DFT results

We ran r2SCAN+rVV10 on KMg2BiSe [#14] and found that its G is 17 GPa and its E is 43 GPa. We ran HSE06 hybrid DFT on ZrOS (zirconium oxysulfide) [#62] and found that its net magnetization is 0.00 μB per atom. When a (102)-oriented surface of ThCr2Si2-type BaPd2As2 [#139] is calculated with r2SCAN meta-GGA, the work function φ is 3.83 eV. When Pb3Ce4Zr3O20 [#25] (element: Zr) is calculated with harmonic phonons in HSE06 (as a correction to r2SCAN's), the HSE06 frequency of the softest zone-centre optic mode (negative when imaginary) is -42 cm⁻¹, the ω_max(Γ) (HSE06, no LO-TO splitting) is 674 cm⁻¹, the HSE06 frequency of the lowest cell-doubling zone-boundary mode (imaginary modes shown as negative) is -64 cm⁻¹, the HSE06 imaginary soft-mode frequency (most negative value, 0 if none) is -64 cm⁻¹ and the HSE06 maximum phonon frequency ω_max is 682 cm⁻¹. When TmTa5B12 [R-3m] is calculated with r2SCAN with the coupling to phonons, the electronic heat capacity coefficient γ_el (r2SCAN functional) is 16.47 mJ/(mol K²). When perovskite LiNiH3 is calculated with r2SCAN meta-GGA, the current spin polarisation (positive for majority spin) is 0.00 %, the minimum directional plasma frequency is 6.30 eV, the largest principal plasma frequency is 6.30 eV, the resistivity–mean free path product is 10.7 10⁻¹⁶ Ω m², the resistivity–mean free path product along the most favorable axis is 10.7 10⁻¹⁶ Ω m² and the resistivity scaling figure of merit ρ_0 × λ (worst axis) is 10.7 10⁻¹⁶ Ω m². When Al2CN [#115] is calculated with r2SCAN, from the Fermi surface, the mean plasma frequency is 5.18 eV. We ran r2SCAN meta-GGA on LiMgZr4N6 [#47] and found that its crystallographic density D_x is 5.72 g/cm3, its energy relative to the most stable decomposition products is 7 meV per atom, its E_coh per atom is 6.28 eV atom⁻¹ and its electronic DOS g(E_F) is 0.12 per eV per atom. When Cs2BiSb [#19] is calculated with r2SCAN meta-GGA, the formation energy is -0.58 eV atom⁻¹. We ran r2SCAN meta-GGA on AgZn2GaSe4 [#111] and found that its crystallographic density D_x is 5.45 g/cm3 and its E_coh per atom is 3.00 eV atom⁻¹. We ran r2SCAN meta-GGA on FeGa2Al [#136] and found that its formation energy is -0.11 eV atom⁻¹. When Ga4GeSiAs4 [#44] is calculated with r2SCAN+rVV10, the formation energy is -0.33 eV atom⁻¹. When NaAlSbAs3 [#62] (temperature: 300) is calculated with Boltzmann equation in r2SCAN+rVV10, the directionally averaged lattice thermal conductivity κ_L at 300 K from the r2SCAN phonon BTE is 1.15 W/m·K, the smallest eigenvalue of the κ_L tensor at 300 K (r2SCAN-BTE) is 0.54 W/m·K, the κ_ph anisotropy ratio (max/min, 300 K, r2SCAN-BTE) is 4.04, the mean relative phonon linewidth at 300 K (BTE, r2SCAN) is 4.55 % and the relative coherence contribution to the lattice thermal conductivity at 300 K (BTE, r2SCAN) is 13.54 %. In experiments on KSb (P21/c), the formation enthalpy is -82.42 kJ/mol (298.15 K, National Bureau of Standards selected value). We ran r2SCAN meta-GGA on KSb [#62] and found that its formation energy is -0.54 eV atom⁻¹. We ran an optimally tuned hybrid (PBE-based) on Cs4Te3S3 [#1] and found that its optimally tuned short-range exact-exchange fraction is 33.2 % and its Wannier function spread (tuning orbital) is 5.11 Å². When KTi6Bi2 [#123] (start: r²SCAN) is calculated with G0W0 from r2SCAN, the G0W0 electron lifetime at 2 eV is 2.9 fs, the G₀W₀ IMFP for 2 eV electrons is 0.6 nm, the G0W0 quasiparticle lifetime of holes 2 eV below the Fermi level is 2.1 fs, the inelastic mean free path (IMFP) of 2 eV holes from G₀W₀ is 0.5 nm and the G₀W₀ IMFP for 5 eV electrons is 0.5 nm.